Task: estimate the AM05 result for GeSiO4 in P6_3mc (remark: doubtful: it includes the strain energy of another functional's geometry).
Answer: formation energy from the elements -1.91 eV/atom

Task: estimate the DFT (LDA) result for AsSb3Se2Te4 in R3m.
Answer: formation energy from the elements -0.10 eV/atom

Q: What does DFT (LDA) give for alpha-PbO2-type TiO2 (remark: doubtful: it includes the strain energy of another functional's geometry)?
A: The formation energy from the elements is -3.39 eV/atom.
Experimentally, TiO2 (phase not stated) has a formation enthalpy of -944.7 kJ/mol (298 K).

Task: estimate the PBEsol+D3(BJ) result for Ga3As2Sb in P3m1 (remark: doubtful: it includes the strain energy of another functional's geometry).
Answer: formation energy from the elements -0.17 eV/atom

Q: What does DFT-PBE give for SiSe2 in P4_2/mnm?
A: The formation energy from the elements is -0.06 eV/atom.
When SiSe2 (Ibam) is measured, the formation enthalpy is -180 kJ/mol (298 K, thermochemical tables).

Task: estimate the PET-OMAD-S (machine-learned potential) result for AgCu2Al in R3m.
Answer: formation energy from the elements -0.09 eV/atom

Q: What does DFT-PBE give for Ba2CaWO6 in I4/m (remark: doubtful: it includes the strain energy of another functional's geometry)?
A: The formation energy from the elements is -3.00 eV/atom.

Q: What does DFT (r2SCAN) give for HfTi4V2N7 in R3m (remark: doubtful: it includes the strain energy of another functional's geometry)?
A: The formation energy from the elements is -1.68 eV/atom.

Q: What does DFT-PBE give for MoSn3S8 in R-3m (remark: not the ground state)?
A: The formation energy from the elements is -0.37 eV/atom.

Task: estimate the DFT-PBEsol result for AgWP2Se6 in C2 (remark: doubtful: it includes the strain energy of another functional's geometry).
Answer: formation energy from the elements -0.04 eV/atom

Q: What does DFT-PBEsol give for Pd2Ge in P63/mmc?
A: The formation energy from the elements is -0.44 eV/atom.

Q: What does DFT (LDA) give for GeSn9 in R3m?
A: The formation energy from the elements is 0.02 eV/atom.

Task: estimate the DFT-PBE result for SnSiO4 in C2.
Answer: formation energy from the elements -1.90 eV/atom

Task: estimate the WC result for Ta2MoWSi8 in C222 (remark: doubtful: it includes the strain energy of another functional's geometry).
Answer: formation energy from the elements -0.42 eV/atom

Task: estimate the DFT-PBE result for Ga7As3PSb3 in P1.
Answer: formation energy from the elements -0.26 eV/atom

Q: What does MACE-MPA-0 (machine-learned potential) give for GeZrO4 in Pc?
A: The formation energy from the elements is -2.62 eV/atom.